First-principles data

Rh2Ti (space group Pnma), (0 0 1) surface plane, 15.6 Å thin film by HSE12s (remark: doubtful: it includes the strain energy of another functional's geometry) -> surface energy 2.42 J/m²
RbFr4Br5 (space group Immm), (1 0 0) surface plane, 5.1 Å thin film by DFT-r2SCAN -> surface energy 0.16 J/m²
ordered In0.8Ga0.2P0.4As0.6 (space group P1), substitutional N impurity at the P site (next to 1 Ga and 3 In), substitution level 1/6 by mBEEF (remark: doubtful: it includes the strain energy of another functional's geometry) -> substitution energy 1.34 eV
AlCo3Zr2 (space group P63/mmc), (10-10) surface plane, 4.4 Å thin film by DFT-r2SCAN -> work function 3.53 eV
Co2HfSc (space group P4/mmm) by DFT (LDA) -> computed band gap 0.00 eV
Nb11W (space group Immm), neutral Nb vacancy (site 3 of 5), 36-atom cell by DFT-HSE06 -> density of states within about 0.4 eV of the Fermi level 1.093 states/eV per atom
GaInYN3, film, in (100) orientation,, film thickness ~11 Å, plane indexed on the ordered lattice by mBEEF -> ionization energy 6.02 eV
Co3Cr (space group Pm-3m), (1 1 1) surface plane, 6.0 Å thin film by DFT-r2SCAN (remark: doubtful: the cells may be in different spin or electronic states, so their differences needn't come from the stated change) -> work function 5.10 eV
GaIn5As5Sb (space group Cm), substitutional Te impurity at the As site (site 1 of 5), substitution level 1/15 by DFT-r2SCAN (remark: doubtful) -> substitution energy 0.42 eV
Ba3GeO5 (space group P-43m), Cs substituting for Ba, 1 in 12 by DFT-HSE06 -> computed widest gap near the Fermi level 2.607 eV, computed gap between filled and empty levels 0.814 eV, net spin moment of the cell 1 μB, largest spin moment on one atom 0.491 μB
cupric oxide (space group P42/mmc), substitutional Au impurity at the Cu site, substitution level 1/16 by DFT-r2SCAN -> lattice constant a 2.921 Å, lattice constant c 5.145 Å, mean distance from the doped site to its 4 nearest neighbours 2.064 Å, change in volume per atom 2.243 %
AlGaNP (space group Pmn21), neutral N self-interstitial, supercell of 32 atoms by MS-B86bl (remark: doubtful) -> net spin moment of the cell 1 μB, largest spin moment on one atom 0.264 μB
CoY2MgO6 (space group R-3) by SevenNet-0 (machine-learned potential) (remark: without LO-TO splitting) -> highest zone-center phonon 578 cm⁻¹
neodymium monotelluride, film, in (001) orientation,, ~10 Å thick by DFT-PBEsol -> lattice constant a 4.467 Å, mean distance to the nearest neighbour 3.097 Å, height between the outermost atoms 6.561 Å
barite (barium sulfate) by DFT-HSE06 -> volume 14.7 Å³ per atom; vs expt.: volume 14.44 Å³/atom (293 K, diffraction)
GdO2 (space group C2/m), (010) surface, 7.8 Å film by DFT-r2SCAN -> surface energy 1.32 J/m²
ordered In0.25Ga0.375Al0.375N (space group R3m), substitutional Cd impurity at the Al site (site 1 of 3), x_Cd = 11.1% by r2SCAN+D3(BJ) -> computed widest gap near the Fermi level 1.694 eV, computed gap between filled and empty levels 0.000 eV
Ag2CuSnSe4 (space group I-4), neutral Ag interstitial, 32-atom cell by HISS -> density of states within about 0.4 eV of the Fermi level 0.406 states/eV per atom
Tl3Sb2AsTe6 (space group C2/m) by SevenNet-l3i5 (machine-learned potential) -> formation energy -0.21 eV per atom
CaScAu4Al2 (space group R-3m) by DFT-HSE06 -> density of states within about 0.4 eV of the Fermi level 0.331 states/eV per atom
AgBa2LiP2 (space group P-6m2) by DFT-HSE06 -> electron effective mass 0.43 electron masses
YKSiSe2S2 (space group P21) by MACE-MPA-0 (machine-learned potential) -> volume 27.4 Å³ per atom
Ir2Zr2La (space group I4/mmm), neutral La-on-Zr antisite, 25-atom simulation cell, with respect to the elemental phases by PET-MAD-S 1.6 (machine-learned potential) -> formation energy 1.06 eV
stannite HgCu2GeTe4, (1 0 0) surface plane, 6.1 Å thin film by DFT (LDA) -> electron affinity 4.55 eV
Zn5MgSSe5 (space group Cm) by r2SCAN+D3(BJ) -> computed widest gap near the Fermi level 2.169 eV, computed gap between filled and empty levels 2.169 eV
In2MnS2Se2 (space group Cm), substitutional Bi impurity at the Mn site, substitution level 1/4 by vdW-DF2 (remark: doubtful: it includes the strain energy of another functional's geometry) -> substitution energy 0.68 eV
SnLiBr3 (space group P-1), substitutional Se impurity at the Br site (next to 1 Li), substitution level 1/18 by DFT-r2SCAN -> computed widest gap near the Fermi level 1.748 eV, computed gap between filled and empty levels 0.510 eV
Ba3Zn2P4 (space group C2/m), In substituting for Zn, 1 in 8 by DFT-HSE06 (remark: doubtful: it includes the strain energy of another functional's geometry) -> substitution energy 0.61 eV
Ni3Pt2Fe3Mn2 (space group P4mm) by HSEsol (remark: not the ground state) -> magnetic moment 2.15 μB per atom
CuScSrTe3 (space group Cmcm), (1 1 0) surface plane, 4.0 Å thin film by GAM -> computed band gap 0.71 eV
Pt2MnSc (space group I4/mmm), (1 0 0) surface plane, 8.2 Å thin film by r2SCAN+rVV10 -> magnetic moment 1.14 μB per atom
Ag2Mg3Sr (space group P6/mmm), neutral interstitial N atom, 36-atom simulation cell, with respect to the elemental phases by DFT-PBEsol -> formation energy -0.80 eV